First-principles data

Ni3Sn (P63/mmc) (+1.6% biaxial strain in the (10-10) plane, other dimensions held) was studied in HSE (remark: without LO-TO splitting), where its maximum zone-center phonon frequency (no LO-TO splitting) equals 244 cm^-1.
Within rSCAN, orthorhombic Cs2Ag2HfS4 (C222, No. 21) is found to have an average electron effective mass of 0.38 m_e.
Within GGA-PBEsol, tetragonal ScAsSe (I4/mmm, No. 139) is found to have a lowest q = 0 optical phonon frequency ν_opt (minus sign if imaginary) of -142.4 cm^-1.
Within HSE06+D3(BJ), TiSnS2Se2 (P-3m1) (at 6 GPa) is found to have an electronic DOS in a window of about ±0.2 eV centered on the Fermi energy of 0.075 states/eV per atom.
Within r²SCAN, tetragonal EuZn (P4/mmm, No. 123) is found to have a mean atomic volume of 26 Å^3/atom. Measurements on EuZn (Pm-3m) find a volume of 27.61 Å³/atom (diffraction).
monoclinic Hf2TiS5Se (Cm, No. 8) was studied in RS-DDH, where its theoretical energy band gap equals 1.1 eV.
CdHfZn4 (P6/mmm) was studied in r²SCAN+D3(BJ)-ATM, where its E_form equals -0.2 eV/atom.
trigonal TaNbS2Se2 (P3m1, No. 156) was studied in HSE06+D3(BJ), where its E_form equals -1.1 eV/atom.